Benchmark for C6H12O2N2 (P-1)

### Volume
| source | value | notes |
|---|---|---|
| r²SCAN+rVV10 | 7.52 Å³/atom | calculated |
| experiment | 8.27 Å³/atom | 273 K, diffraction |